{"compound": "CeCo2Ga2", "space_group": "I4/mmm, no. 139", "method": "PBEsol+SOC", "density of states within about 0.2 eV of the Fermi energy [states/eV per atom]": 1.561, "maximum local spin moment [μ_B]": 0.013}
{"compound": "ordered Hf0.75Ti0.25S2", "system": "2D sheet, ε_biax = -3% in plane", "method": "r²SCAN", "VBM depth below vacuum [eV]": 6.30}
{"compound": "Co2Ag2Ni", "space_group": "I4mm, no. 107", "method": "HSE03", "density of states within about 0.2 eV of the Fermi energy [states/eV per atom]": 0.369, "spin polarisation in the vicinity of the Fermi level [%]": -40.94, "maximum local spin moment [μ_B]": 2.091}
{"compound": "CrRhTe", "space_group": "Cmcm, no. 63", "system": "under 4 GPa", "method": "vdW-DF3-opt1", "density of states within about 0.2 eV of the Fermi energy [states/eV per atom]": 0.475}
{"compound": "CrNbCN", "space_group": "P4/mmm, no. 123", "system": "biaxial ε∥ = +1.6%, (001) plane", "method": "SevenNet-l3i5 (machine-learned potential)", "energy relative to the unstrained structure [meV/atom]": 10.37, "avg. in-plane stress (+ = tension) [GPa]": 9.885}
{"compound": "ordered YGa2Sc0.5Al0.5N4", "space_group": "Amm2, no. 38", "system": "-1% [001] uniaxial strain", "method": "HSE", "calculated minimum direct band gap [eV]": 3.072, "median of the optical transition energies [eV]": 7.654}
{"compound": "FePt3", "space_group": "I4/mmm", "system": "+1.5% biaxial strain in the (001) plane", "method": "EAM (force field)", "atomic volume [Å3/atom]": 14.0, "expt.": "unstrained FePt3 (Pm-3m): volume = 14.42 Å³/atom (diffraction)"}
{"compound": "GeClBr", "space_group": "C2/m, no. 12", "system": "under 2 GPa", "method": "rev-vdW-DF2", "atomic volume [Å3/atom]": 25.6}
{"compound": "orthorhombic molybdenum hemicarbide", "system": "biaxial ε∥ = +1%, (100) plane", "method": "MACE-MPA-0 (machine-learned potential)", "energy relative to the unstrained structure [meV/atom]": 3.005, "avg. in-plane stress (+ = tension) [GPa]": 3.842}
{"compound": "RhPb2", "space_group": "Fddd, no. 70", "system": "at the lattice parameters of RhIn2", "method": "GGA-PBEsol", "calculated bandgap energy [eV]": 0.00, "expt.": "unstrained RhPb2 (C16, I4/mcm): band gap = 0 eV (a metal, no gap)"}
{"compound": "YAg5", "space_group": "C2/m, no. 12", "method": "HISS+SOC", "calculated bandgap energy [eV]": 0.00}
{"compound": "Ag3PS4 (silver orthothiophosphate)", "space_group": "P-43m, no. 215", "method": "WC+SOC", "calculated bandgap energy [eV]": 0.00, "expt.": "Ag3PS4 (Pmn21): optical gap = 2.43 eV (at room temperature, by diffuse reflectance)"}
{"compound": "Ca4Hf3O10", "space_group": "I4/mmm, no. 139", "method": "mBJ", "calculated minimum direct band gap [eV]": 5.292}
{"compound": "beta-moly disilicide", "system": "biaxial ε∥ = +0.8%, (10-10) plane", "method": "M06-SX", "calculated bandgap energy [eV]": 0.76}
{"compound": "Sr2PtAuAl12", "space_group": "I4/mmm, no. 139", "method": "HSE", "B0 [GPa]": 78}
{"compound": "In2GaPSb2", "space_group": "I-4m2, no. 119", "method": "GGA-PBEsol", "formation energy from the elements [eV per atom]": -0.10}